crystal & space group & system & functional & remark & top optical phonon [cm-1] & expt. \\
\hline
K3Cl2Br & P-3m1 & - & CHGNet 0.3.0 (machine-learned potential) & without LO-TO splitting & 108 & - \\
MoSSe & P63mc & -0.8% uniaxial strain along [1-100] & PBE+D3(BJ) & without LO-TO splitting & 439 & MoSSe (Janus 2H-type monolayer, P3m1): highest zone-centre phonon = 441 cm⁻¹ (monolayer, 298 K, Raman) \\
tetragonal PbTiO$_3$ & #99 & - & DFT-PBE & doubtful: it relaxed to a cell whose proportions differ from the given one's by over 8%; without LO-TO splitting & 759 & highest zone-centre phonon = 794 cm⁻¹ (tetragonal, single crystal, A1(LO3) mode, Raman) \\
rhombohedral lutetium nickel iron oxide (LuNiFeO$_4$) & #160 & - & PET-OMat-S (machine-learned potential) & without LO-TO splitting & 645 & - \\
lithium gallium chloride (LiGaCl$_4$) & - & isolated sheet & DFT-PBE & without LO-TO splitting & 369 & - \\
zinc blende AlP & - & +0.8% biaxial strain in the (110) plane & DFT-PBE & without LO-TO splitting & 422 & unstrained AlP (F-43m): zone-centre TO phonon = 54.6 meV (300 K) \\
tetragonal sodium lutetium bismuth iodide (NaLuBiI) & #123 & - & MACE-MPA-0 (machine-learned potential) & without LO-TO splitting & 164 & - \\
cubic rhodium antimonide (RhSb$_3$) & #204 & - & PET-OMat-S (machine-learned potential) & without LO-TO splitting & 219 & - \\
orthorhombic Zr$_4$O$_7$S & #25 & - & MACE-MPA-0 (machine-learned potential) & without LO-TO splitting & 613 & - \\
B2 CoAl & - & - & PET-OMat-S (machine-learned potential) & without LO-TO splitting & 326 & - \\
BiSbSeTe2 & R3m & - & PET-OMAD-S+D3(BJ) (machine-learned potential) & without LO-TO splitting & 171 & - \\
tetragonal yttrium scandium nitride (YScN$_2$) & #123 & - & DFT (LDA) & without LO-TO splitting & 542 & - \\